DFT results

Formula	Symmetry	System	experiment	Theory	Volume [A^3/atom]
TiRuAu$_2$	No. 123	-	-	HSE06	15.5
KBe$_4$Sb$_3$	No. 123	-	-	MS0	22.1
MgGeN2	R-3m	-1% uniaxial strain along [11-20]	-	PBEsol+D3	9.4
Co2GaAl	P4/mmm	-	-	r²SCAN	11.4
rock-salt GaN	No. 225	+2% uniaxial strain along [001]	unstrained GaN (P63mc): volume = 11.52 Å³/atom (diffraction)	BEEF-vdW	9.8
Ca$_2$FeCo$_3$Si$_2$P$_2$	No. 5	+2.4% biaxial strain in the (001) plane	-	HSE06	14.6
Mg3Al2O6	R3m	-	-	MACE-MPA-0+D3(BJ) (machine-learned potential)	10.7
Ca$_2$GeTe$_2$F$_2$	No. 115	-	-	PBEsol+SOC	22.8
LaYIn2S6	Pmn21	-	-	PET-OMat-S (machine-learned potential)	23.2
NaAlSi	No. 187	-	NaAlSi (P4/nmm): volume = 21.03 Å³/atom (diffraction)	r²SCAN	23.9
Ca$_4$AsTe$_2$Cl	No. 139	-	-	r²SCAN	30.0
Ti$_3$Pt$_4$	No. 139	-	-	MACE-MPA-0 (machine-learned potential)	16.0
InSb-IV	Cmcm	-	InSb (F-43m): volume = 34.12 Å³/atom (diffraction)	r²SCAN	28.7
ordered Hf$_{0.5}$Zr$_{0.5}$S$_2$	No. 164	+1.5% biaxial strain in the (0001) plane	-	rev-vdW-DF2	22.9
β-GaS	No. 194	-	volume = 21.57 Å³/atom (diffraction)	HSE06+D3	22.0
Ti$_2$TaC$_2$	No. 15	-	-	PBEsol	12.2